Simulation summary

Sr2LuWO6 (C2/m), +6.75% shear strain between [100] and [010]
functional: DFT (r2SCAN)
remark: without LO-TO splitting
highest zone-center phonon frequency: 810 cm-1

NbTi2MoB4 (Amm2)
functional: PET-MAD-S 1.6 (machine-learned potential)
remark: without LO-TO splitting
highest zone-center phonon frequency: 673 cm-1

Ti4TaIr3 (I4/mmm)
functional: DFT-PBEsol
remark: without LO-TO splitting
highest zone-center phonon frequency: 328 cm-1

ordered Ba0.25Sr0.5Ca0.25Se (P2/m), under uniaxial strain of -2% in the [100] direction
functional: hybrid DFT (HSE06)
remark: without LO-TO splitting
highest zone-center phonon frequency: 188 cm-1

TaPtAl (F-43m)
functional: PET-OMat-S (machine-learned potential)
remark: without LO-TO splitting
highest zone-center phonon frequency: 284 cm-1

CsCl-type YAl
functional: DFT (LDA)
remark: without LO-TO splitting
highest zone-center phonon frequency: 241 cm-1

cubic perovskite CsMgCl3, under an applied pressure of 1 GPa
functional: DFT (r2SCAN)
remark: without LO-TO splitting
highest zone-center phonon frequency: 252 cm-1

Zn2SnO4 (I41/amd), at 9 GPa
functional: r2SCAN+D3(BJ)-ATM
remark: without LO-TO splitting
highest zone-center phonon frequency: 719 cm-1
experiment: Zn2SnO4 (inverse spinel, Fd-3m) at ambient pressure: highest zone-centre phonon 667 cm⁻¹ (ceramic, 300 K, Raman spectroscopy)

CoSnO2 (P6_3/mmc), constrained to the CrSnO2 lattice
functional: PET-OMat-S (machine-learned potential)
remark: without LO-TO splitting
highest zone-center phonon frequency: 475 cm-1

IrPt3 (P4/mmm)
functional: PET-OMAD-S (machine-learned potential)
remark: without LO-TO splitting
highest zone-center phonon frequency: 196 cm-1

C6N4 (P21/c), at 1 GPa
functional: PET-OMat-S+D3(BJ) (machine-learned potential)
remark: without LO-TO splitting
highest zone-center phonon frequency: 2286 cm-1

ordered Cd0.25Hg0.75S0.25Se0.25Te0.5 (Cm)
functional: DFT (r2SCAN)
remark: without LO-TO splitting
highest zone-center phonon frequency: 246 cm-1

Al4AuCu (I422)
functional: DFT-PBEsol
remark: without LO-TO splitting
highest zone-center phonon frequency: 303 cm-1

ScTiCu4Al2 (P4/mmm)
functional: PET-OMat-S (machine-learned potential)
remark: without LO-TO splitting
highest zone-center phonon frequency: 311 cm-1

Ag8SF6 (R-3), (10-10) biaxial strain, ε = +1.5%
functional: PET-MAD-S 1.6 (machine-learned potential)
remark: without LO-TO splitting
highest zone-center phonon frequency: 349 cm-1

Cs2LiAuF6 (I4/mmm), +6.75% shear, axes [110] and [001]
functional: DFT (r2SCAN)
remark: without LO-TO splitting
highest zone-center phonon frequency: 598 cm-1

MgLaNi2Si2 (P-3m1)
functional: PET-OMat-S (machine-learned potential)
remark: without LO-TO splitting
highest zone-center phonon frequency: 347 cm-1

Cs2PdF3Cl (Amm2)
functional: PET-MAD-S 1.6 (machine-learned potential)
remark: without LO-TO splitting
highest zone-center phonon frequency: 496 cm-1

MgInZr8Au2 (I4/mmm)
functional: DFT (r2SCAN)
remark: without LO-TO splitting
highest zone-center phonon frequency: 259 cm-1

Hf2GaC (R-3m)
functional: DFT-PBEsol
remark: without LO-TO splitting
highest zone-center phonon frequency: 606 cm-1

Sr2Ir2AlSi (P4mm), -3% biaxial strain in the (001) plane
functional: DFT-PBEsol
remark: without LO-TO splitting
highest zone-center phonon frequency: 386 cm-1

WAs2 (C2/m), +2% uniaxial strain along [010]
functional: hybrid DFT (HSE06)
remark: without LO-TO splitting
highest zone-center phonon frequency: 314 cm-1

H4SnP2F2 (C2/m), (001) biaxial strain, ε = -2%
functional: rVV10
remark: without LO-TO splitting
highest zone-center phonon frequency: 2402 cm-1

ordered Ca3Mg0.5Cd1.5In (I4mm), constrained to the Ca6MgCd3Al2 lattice
functional: SevenNet-0 (machine-learned potential)
remark: without LO-TO splitting
highest zone-center phonon frequency: 169 cm-1

Nb2Zr4B3C (C2)
functional: hybrid DFT (HSE06)
remark: without LO-TO splitting
highest zone-center phonon frequency: 642 cm-1

Rh2ZnGe (P4/mmm)
functional: DFT (r2SCAN)
remark: without LO-TO splitting
highest zone-center phonon frequency: 232 cm-1

CsWBr6 (R-3m), +4.5% (0001) biaxial strain, out-of-plane dimension fixed
functional: DFT-PBEsol
remark: without LO-TO splitting
highest zone-center phonon frequency: 225 cm-1

Zr3Pt6Fe2Co (C2/m)
functional: DFT-PBEsol
remark: without LO-TO splitting
highest zone-center phonon frequency: 230 cm-1

Sn4Si3C (P3m1), +2.25% (0001) biaxial strain, out-of-plane dimension fixed
functional: DFT (r2SCAN)
remark: without LO-TO splitting
highest zone-center phonon frequency: 529 cm-1

BaCaPd (P2_1/m)
functional: hybrid DFT (HSE06)
remark: without LO-TO splitting
highest zone-center phonon frequency: 172 cm-1

SrCaPt2Mg (Imm2)
functional: DFT (r2SCAN)
remark: without LO-TO splitting
highest zone-center phonon frequency: 286 cm-1

Ta2VC3 (P-3m1)
functional: hybrid DFT (HSE06)
remark: without LO-TO splitting
highest zone-center phonon frequency: 690 cm-1